Computed values

When LiZnC12 (P6/mmm) is calculated with GFN1-xTB (tight binding), the c33 is 31.64 GPa, the c44 is 2.55 GPa and the Poisson's ratio ν_H in the Hill approximation is 0.250.

We ran SCAN on Ti2Ru4RhAl3 (P4mm) (biaxially strained by -1.5% in the (110) plane) and found that its average DOS within approximately ±0.2 eV of the Fermi level is 0.451 states/eV per atom.

When ZnSeO3 (Pbca) (ε = +2.25% along [100], all other strain components zero) is calculated with DFT-PBEsol, the strain energy per atom is 1.735 meV atom⁻¹ and the axial stress under uniaxial loading (tensile positive) is 2.132 GPa.

When cubic perovskite PbSnO3 (Pm-3m) is calculated with PET-OMat-S (machine-learned potential), the V/N is 14 Å3/atom. As measured, PbSnO3 (Fd-3m) has a volume of 15.39 Å³/atom (diffraction).

We ran PBE+D3(BJ) on KLiH2S2 (P-4m2) (at p = 16 GPa) and found that its reciprocal of the direction-averaged inverse hole effective mass is 0.893 m_e.

When Ba3ZrTi2O9 (Cmmm) (uniaxially strained by +0.8% along [100]) is calculated with PET-OMAD-S (machine-learned potential), the V/N is 13 Å3/atom.

We ran DFT-PBEsol on a sheet of ZrS2 (+1.2% uniaxial strain in its plane, at right angles to a shortest lattice vector) (remark: without LO-TO splitting) and found that its highest optical phonon frequency at Γ is 339 cm^-1.

We ran DFT (LDA) on AgNi2Al (F-43m) (at p = 6 GPa) and found that its average DOS within approximately ±0.2 eV of the Fermi level is 0.537 states/eV per atom and its average electron speed at the Fermi level is 5.944 10⁵ m/s.

We ran DFT-PBEsol on Co2NiSi6 (I4/mmm) (-2% biaxial strain in the (001) plane) and found that its a-axis lattice constant is 3.691 Å, its c-axis lattice parameter is 16.39 Å, its crystallographic density D_x is 5.133 g cm⁻³, its avg. NN distance r_NN is 2.282 Å, its minimum first-shell coordination distance d_min of Ni is 2.317 Å and its maximum first-shell bond length around nickel is 2.317 Å.

We ran PBE0@PBE on In3Al5N8 (P3m1) (+1.5% uniaxial strain along [0001]) and found that its computed E_gap is 2.0 eV.

When BaTiTe3 (P63/mmc) (biaxially strained by -2% in the (0001) plane) is calculated with DFT-PBEsol, the average DOS within approximately ±0.2 eV of the Fermi level is 0.457 states/eV per atom.

We ran DFT-PBE on In4BP3As2 (R3m) and found that its E_f is 0.0 eV per atom.

We ran RPBE on SnGe5Si2 (P3m1) (ε = -1.5% along [0001], all other strain components zero) and found that its computed E_gap is 0.0 eV.

When alpha2-Ti3Ga (uniaxially strained by +0.75% along [11-20]) is calculated with DFT-PBEsol, the strain energy per atom is 0.206 meV atom⁻¹ and the axial stress under uniaxial loading (tensile positive) is 0.784 GPa.

When PtIn2 (Fm-3m) (+2% biaxial strain in the (001) plane) is calculated with PET-OMat-S (machine-learned potential), the strain energy per atom is 5.102 meV atom⁻¹ and the direction-averaged in-plane stress σ_ip (positive for tension) is 1.832 GPa.

We ran DFT-PBEsol on Mg2Zn2S3Se (P3m1) (at the lattice parameters of Cd2Zn2S3Se) and found that its G_VRH is 23.26 GPa, its modulus of elasticity (Hill average) is 60.66 GPa, its c11 is 84.49 GPa, its c12 is 37.31 GPa and its c13 is 29.80 GPa.

We ran DFT-PBEsol on Li2TaNbO6 (R3) (+2% biaxial strain in the (0001) plane, other dimensions held) and found that its reciprocal of the direction-averaged inverse hole effective mass is 1.973 m_e.

We ran DFT-PBEsol on LiO4Cl (Cmcm) and found that its V/N is 12 Å3/atom. In experiments on LiO4Cl (Pnma), the volume is 12.05 Å³/atom (diffraction).

When SiGe7 (Cm) ((010) plane strained biaxially by +2%, remaining dimensions unchanged) is calculated with PET-OMAD-S (machine-learned potential), the strain energy per atom is 8.628 meV atom⁻¹ and the direction-averaged in-plane stress σ_ip (positive for tension) is 2.924 GPa.

We ran Stillinger-Weber (force field) on CdZn3STe3 (Pm) (biaxially strained by +1% in the (001) plane) and found that its strain energy per atom is 1.561 meV atom⁻¹ and its direction-averaged in-plane stress σ_ip (positive for tension) is 0.895 GPa.

We ran DFT-PBE on La4InSnGe4 (P4/m) and found that its computed E_gap is 0.0 eV.

When Ca2Pb3Sn3 (P-4m2) is calculated with PBE+SOC (remark: doubtful: it includes the strain energy of another functional's geometry), the E_f is -0.3 eV per atom.

When Ag2Ga2SSe3 (P3m1) is calculated with PBE+D3(BJ), the crystallographic density D_x is 5.246 g cm⁻³, the avg. NN distance r_NN is 2.407 Å, the a-axis lattice constant is 4.021 Å, the c-axis lattice parameter is 14.11 Å and the mean distance between the silver site and the 4 closest atoms is 2.546 Å.

When ZrTi5N6 (C2/m) (biaxially strained by -2% in the (001) plane) is calculated with DFT-r2SCAN, the average DOS within approximately ±0.4 eV of the Fermi level is 0.400 states/eV per atom, the strain energy per atom is 14.30 meV atom⁻¹ and the direction-averaged in-plane stress σ_ip (positive for tension) is -11.59 GPa.

When In2SeS (P-6m2) is calculated with DFT (LDA), the E_f is -0.5 eV per atom.

When Mg3ZnO4 (Cmmm) is calculated with DFT-PBEsol, the total energy with respect to the C2/m configuration with 42% unlike-atom pairs is 0.784 meV atom⁻¹.

We ran SevenNet-0 (machine-learned potential) on Sr2TiNbO6 (I4/m) and found that its V/N is 13 Å3/atom.

When RuPd2NiGe2 (P-4m2) (biaxially strained by -0.5% in the (001) plane) is calculated with AM05, the average DOS within approximately ±0.2 eV of the Fermi level is 0.756 states/eV per atom.

We ran PET-OMat-S (machine-learned potential) on NiCoRuAl3 (P4mm) and found that its compression modulus is 171 GPa.

We ran WC on C9Si7 (Pm) and found that its V/N is 10 Å3/atom.

When HfTiV2Si4 (Pm) is calculated with PET-OMat-S (machine-learned potential), the E_f is -0.6 eV per atom.

We ran DFT-PBEsol on Mg3HgSTe3 (Pmm2) (uniaxially strained by +0.5% along [100]) and found that its maximum first-shell bond length around sulfur is 2.638 Å and its mean strain normal to the load axis is -0.173 %.